Simulation summary

orthorhombic I2Pb (space group Pnma)
functional: HSE06 hybrid DFT
theoretical smallest direct gap: 3.222 eV
experimental value: I2Pb (hexagonal, P-3m1): band gap 2.32 eV (298 K)

α-CW
functional: HSE06 hybrid DFT
volume: 10 Å³ per atom
experimental value: volume 10.38 Å³/atom (300 K, diffraction)

Ga2Se3 (space group C2/m)
functional: DFT-LDA
formation energy: -0.5 eV per atom
experimental value: Ga2Se3 (phase not stated): formation enthalpy -405.85 kJ/mol (298 K)

chalcopyrite N2SiZn, (110)-plane biaxial strain: +3%, cell clamped out of plane
functional: HSE06 hybrid DFT
remark: without LO-TO splitting
highest zone-center phonon: 851 cm⁻¹

rhombohedral Al4As4SZn (space group R3m)
functional: GAM
electron effective mass: 0.14 electron masses

orthorhombic AlHf4InNb4 (space group Cmmm)
functional: GGA-PBEsol
lowest optical phonon at the zone centre (negative if imaginary): 65.27 cm⁻¹

orthorhombic MgO3Ti (space group Cmcm)
functional: r2SCAN meta-GGA
electron effective mass: 1.21 electron masses

rhombohedral AgSe2Tl (space group R-3m), (11-20) in-plane biaxial strain of -1.2%
functional: HSE06 hybrid DFT
remark: doubtful: the cells may differ in a second way, such as a distortion that only some of them made, so their differences needn't come from the stated change
density of states within about 0.2 eV of the Fermi level: 0.140 states/eV per atom
energy relative to the unstrained cell: -8.016 meV/atom
mean in-plane stress, positive in tension: -1.264 GPa

tetragonal C2KS2 (space group I4/mmm)
functional: GGA-PBEsol
bulk modulus: 10 GPa

hexagonal Co3N, uniaxial [0001] strain of -0.75%
functional: HSE06 hybrid DFT
magnetic moment: 1.5 μB per atom

hexagonal Ga3NiPt2Ti3 (space group P-62m)
functional: r2SCAN meta-GGA
formation energy: -0.8 eV per atom

rhombohedral Cd3Mg2SeTe4 (space group R3m), (10-10) in-plane biaxial strain of +0.8%
functional: PET-MAD-S 1.6 (machine-learned potential)
lowest optical phonon at the zone centre (negative if imaginary): 21.46 cm⁻¹